{"compound": "SnCo₂NiO₆", "space_group": "R3", "method": "r2SCAN+U+rVV10", "site magnetic moment (max.) [μB]": 1.65, "energy gain of the FM state over the most stable alternative spin configuration [meV per magnetic atom]": 2}
{"compound": "NbZrSi₂", "space_group": "Pmmn", "method": "r2SCAN", "density ρ [g cm⁻³]": 6.07, "energy relative to competing phases [meV atom⁻¹]": 98, "cohesive energy per atom [eV/atom]": 6.13, "Fermi-level density of states [per eV per atom]": 0.48}
{"compound": "Mn₂Zn₉Cd₄Ge₃S₁₈", "space_group": "P3m1", "method": "r2SCAN", "ΔH_f [eV/atom]": -0.79}
{"compound": "Rh₃GaFeCu₃O₉", "space_group": "P3m1", "method": "r2SCAN+U+rVV10", "site magnetic moment (max.) [μB]": 4.02, "energy gain of the FM state over the most stable alternative spin configuration [meV per magnetic atom]": -8}
{"compound": "Be₂SiO₄", "space_group": "Pc", "experiment": "Be2SiO4 (R-3): formation enthalpy = -2117 kJ/mol (298 K)", "method": "r2SCAN", "ΔH_f [eV/atom]": -2.94}
{"compound": "NbBaRbO₄", "space_group": "P2₁2₁2₁", "method": "evGW0 from r2SCAN", "smallest direct gap from eigenvalue self-consistent GW0 [eV]": 6.94}
{"compound": "TiPtCu2", "space_group": "Cm", "method": "r2SCAN", "density ρ [g cm⁻³]": 11.25, "energy relative to competing phases [meV atom⁻¹]": 11, "cohesive energy per atom [eV/atom]": 5.04, "Fermi-level density of states [per eV per atom]": 0.43}
{"compound": "Cr₁₆CoBeCd₆S₃₂", "space_group": "R3m", "method": "r2SCAN", "elastic shear modulus [GPa]": 38, "elastic modulus (E) [GPa]": 99}
{"compound": "Ti₇Ge", "space_group": "Pma2", "method": "r2SCAN", "density ρ [g cm⁻³]": 4.99, "energy relative to competing phases [meV atom⁻¹]": 39, "cohesive energy per atom [eV/atom]": 4.80, "Fermi-level density of states [per eV per atom]": 0.73}
{"compound": "GaCo₃Ti₃Ge₂", "space_group": "P-62m", "method": "r2SCAN", "ΔH_f [eV/atom]": -0.54}
{"compound": "MgGe₂Se₅", "space_group": "C222₁", "method": "r2SCAN+rVV10", "atomic volume [Å^3/atom]": 26.9}
{"compound": "Ru₂Sc₂Hg₃BaO₁₂", "space_group": "Pn-3", "method": "r2SCAN+rVV10", "bulk modulus B_0 [GPa]": 183}
{"compound": "Au₃YP₂", "space_group": "C2/c", "method": "r2SCAN+rVV10", "ΔH_f [eV/atom]": -0.58}
{"compound": "AgCr", "space_group": "C2/m", "method": "r2SCAN", "computed band gap E_g [eV]": 0.00}
{"compound": "VAuSe₃", "space_group": "Pm", "method": "r2SCAN+rVV10", "density ρ [g cm⁻³]": 6.67, "energy relative to competing phases [meV atom⁻¹]": 60, "cohesive energy per atom [eV/atom]": 3.86}
{"compound": "TiCsF₅", "space_group": "Pnma", "method": "r2SCAN+rVV10", "ΔH_f [eV/atom]": -3.65}
{"compound": "MgCs₂Ge₄", "space_group": "F-43m", "method": "r2SCAN", "atomic volume [Å^3/atom]": 32.2}
{"compound": "V5Mn2Zn3", "space_group": "C2/m", "method": "r2SCAN", "density ρ [g cm⁻³]": 6.70, "energy relative to competing phases [meV atom⁻¹]": 104, "cohesive energy per atom [eV/atom]": 3.46, "Fermi-level density of states [per eV per atom]": 0.80}
{"compound": "ScZrMn2Si2", "space_group": "P21/c", "method": "r2SCAN", "magnetic moment per atom [μ_B/atom]": 0.00}
{"compound": "ScLiO₂", "space_group": "I4₁/amd", "system": "(001) surface", "method": "r2SCAN", "ionisation energy [eV]": 5.02}
{"compound": "FeTi₂N", "space_group": "R-3m", "method": "r2SCAN", "ΔH_f [eV/atom]": -0.95}
{"compound": "TaZrN₃", "space_group": "P1", "method": "r2SCAN", "magnetic moment per atom [μ_B/atom]": 0.00}
{"compound": "NiNb2N4", "space_group": "Pbam", "method": "r2SCAN", "site magnetic moment (max.) [μB]": 0.63, "μ_0M_s [T]": 0.00, "absolute spin polarisation at the Fermi level [%]": 0.00, "energy gain of the FM state over the most stable alternative spin configuration [meV per magnetic atom]": -25}
{"compound": "Be₂SiON₂", "space_group": "C2", "method": "r2SCAN", "density ρ [g cm⁻³]": 3.18, "energy relative to competing phases [meV atom⁻¹]": 27, "cohesive energy per atom [eV/atom]": 6.01}
{"compound": "In₂Ge₂Te₅", "space_group": "Imm2", "method": "r2SCAN+rVV10", "density ρ [g cm⁻³]": 5.75, "energy relative to competing phases [meV atom⁻¹]": 108, "cohesive energy per atom [eV/atom]": 3.05}
{"compound": "As₂Te₃", "space_group": "Ia-3", "method": "r2SCAN+D4", "magnetic moment per atom [μ_B/atom]": 0.00}
{"compound": "BeK₄P₂", "space_group": "Fdd2", "method": "HSE06", "computed smallest direct gap [eV]": 1.87}
{"compound": "V₂Ru₃LaO₁₄", "space_group": "C2", "method": "r2SCAN+U", "bulk modulus B_0 [GPa]": 94}
{"compound": "GaCr₃", "space_group": "Pm-3n", "method": "PBEsol", "magnetic moment per atom [μ_B/atom]": 0.00}
{"compound": "Ta₂SnO₇", "space_group": "P2₁/c", "system": "non-spin-polarized", "experiment": "Ta2SnO7 (C2/c): volume = 11.56 Å³/atom (diffraction)", "method": "r2SCAN+rVV10", "atomic volume [Å^3/atom]": 11.9}
{"compound": "CoNbTa₂P₂S₂", "space_group": "R3m", "method": "PBEsol", "bulk modulus B_0 [GPa]": 192}
{"compound": "FeGa3", "space_group": "P2/c", "method": "r2SCAN", "magnetic moment per atom [μ_B/atom]": 0.00}